DFT results

Task: estimate the HSE06 result for HfAl5 (Cmmm) (remark: without LO-TO splitting).
Answer: highest phonon wavenumber at q = 0 (without LO–TO splitting) 325 1/cm

Task: estimate the SCAN0 result for BaSrLaRuO6 (R3) (+3% uniaxial strain along [11-20], other dimensions held) (remark: not the ground state).
Answer: net spin moment 0.30 μB per atom

Task: estimate the OFR2 result for TiNbZn₂ (P4/mmm) (uniaxial strain ε = +2% along [100]).
Answer: theoretical band gap 0.00 eV

Q: What does PBEsol give for AgZn₂InSe₄ (I-42m)?
A: The θ_D from the mean sound velocity is 218.8 K.

Task: estimate the r2SCAN result for K₄Na₂PSb (P-6m2) (remark: without LO-TO splitting).
Answer: highest phonon wavenumber at q = 0 (without LO–TO splitting) 179 1/cm

Task: estimate the PET-OMat-S (machine-learned potential) result for Ti₂WCu (Fm-3m).
Answer: bulk modulus B 147 GPa

Task: estimate the PET-MAD-S 1.6 (machine-learned potential) result for In₃Ga₂AsBi₄ (Imm2).
Answer: V/N 33.7 Å³ per atom

Task: estimate the MVS result for HgCd₂S₂Se (R3m).
Answer: hole conductivity effective mass (directional harmonic mean) 0.368 mₑ

Experiment gives unstrained PbO (P4/nmm) a smallest direct gap of 2.84 eV (300 K, optical absorption).
Task: estimate the CAM-B3LYP result for α-PbO (uniaxial strain ε = -0.8% along [100]).
Answer: theoretical minimum direct band gap 5.915 eV

Task: estimate the SG4 result for Hf₃TiBi₂P₂ (P3m1).
Answer: V/N 20.0 Å³ per atom

Q: What does HSE06 give for CrAs₂ (P-6m2) (remark: without LO-TO splitting)?
A: The highest phonon wavenumber at q = 0 (without LO–TO splitting) is 373 1/cm.

In experiments on AlP (F-43m) at ambient pressure, the density is 2.42 g/cm³.
Q: What does r2SCAN give for NiAs-type AlP (P63/mmc) (at 8 GPa)?
A: The cell parameter a is 3.521 Å, the c-axis length is 5.599 Å, the density is 3.201 g/cm³, the nearest-neighbor distance averaged over all atoms is 2.468 Å, the minimum first-shell distance around Al is 2.468 Å and the longest Al–X distance (X = first-shell neighbor) is 2.468 Å.